BaMg$_{6}$Al$_{6}$Ti$_{2}$O$_{20}$ (R$\bar{3}$, rhombohedral); r²SCAN+U; B$_{0}$ 172 GPa
BaCa2Cl6 (P-31m); r2SCAN meta-GGA; magnetization M 0.00 μB per atom
La$_{2}$Ru$_{3}$Os (R$\bar{3}$m, rhombohedral); r2SCAN meta-GGA; E$_{form}$ -0.13 eV/atom
Li2LuYTe4 (P2/m); r²SCAN+rVV10; ρ$_{calc}$ 5.87 g/cm^3; energy above the convex hull of competing phases 43 meV per atom; cohesive energy E$_{c}$ 4.23 eV/atom
Ag6Si2O7 (C2/m), neutral O vacancy; r2SCAN meta-GGA; change in total supercell magnetisation on introducing a vacancy 0.00 Bohr magnetons
Ta$_{2}$W$_{3}$Re$_{2}$Al$_{2}$ (I4/mmm, tetragonal); r²SCAN+rVV10; average volume per atom 15.5 Å³/atom
GaSi$_{4}$C$_{4}$N (C2, monoclinic); G0W0 with spin-orbit coupling; calculated band gap 2.80 eV
Sn2Ge2ClF7 (C2); r²SCAN+rVV10; E$_{form}$ -2.17 eV/atom
CaMg$_{2}$Zr$_{3}$N$_{6}$(10$\bar{1}$7) (R3m, rhombohedral); r2SCAN meta-GGA (remark: may be polar); γ$_{surf}$ 1.63 J m⁻²
In$_{2}$HfO$_{5}$ (Cmcm, orthorhombic); r2SCAN meta-GGA; B$_{0}$ 165 GPa
TaSi$_{4}$N$_{7}$ (F$\bar{4}$3m, cubic); r2SCAN meta-GGA; E$_{form}$ -1.09 eV/atom
CaFe2O4-type SrSc$_{2}$O$_{4}$, Na interstitial (Na$_{\mathrm{i}}$); the study of a defect (r²SCAN, against HSE06's band edges, with one trapped carrier's self-interaction removed); ΔE$_{f}$ of the defect at midgap under optimal growth conditions for its formation 2.06 eV; formation energy of interstitial Na at mid-gap, referenced to elemental Na 2.06 eV
Ti$_{3}$Hg$_{2}$B$_{4}$ (P$\bar{3}$m1, trigonal); r²SCAN+rVV10; magnetization M 0.00 μB per atom
monoclinic La$_{2}$SiO$_{5}$; HSE06 hybrid DFT; magnetization M 0.00 μB per atom
CuGaSiSe$_{4}$ (I$\bar{4}$, tetragonal); HSE06 hybrid DFT; E$_{form}$ -0.55 eV/atom
CdZnSeS (Pna21); r2SCAN meta-GGA; calculated band gap 1.71 eV [measured: Cd0.5Zn0.5S0.5Se0.5 (wurtzite, P63mc): band gap = 2.45 eV (film, 300 K, optical transmission)]
CsPb$_{26}$Se$_{26}$F (Fm$\bar{3}$m, cubic); HSEsol; magnetization M 0.00 μB per atom
HfS2 (Fd-3m); r²SCAN+D4; B$_{0}$ 49 GPa [measured: HfS2 (P-3m1): bulk modulus = 31.9 GPa]
RbCu9ZnMnSb4S13 (C2); HSE06 hybrid DFT; E$_{form}$ -0.45 eV/atom
SrSiN2 (C2/c); HSE06 hybrid DFT; calculated band gap 3.62 eV [measured: SrSiN2 (P21/c): band gap = 4.2 eV (powder, diffuse reflectance)]
CsRu$_{4}$Ga$_{2}$Sb$_{2}$ (P4/mmm, tetragonal); DFT (PBEsol); calculated band gap 0.00 eV
NaRhRuO$_{4}$ (Pnma, orthorhombic); r2SCAN meta-GGA; ρ$_{calc}$ 6.48 g/cm^3; energy above the convex hull of competing phases 22 meV per atom; cohesive energy E$_{c}$ 4.72 eV/atom
KSiTe$_{2}$ (P$\bar{4}$2$_{1}$c, tetragonal); DFT (PBEsol); E$_{form}$ -0.46 eV/atom
Nb4KrF22 (P1); r²SCAN+rVV10; modulus of elasticity in shear 8 GPa; E 20 GPa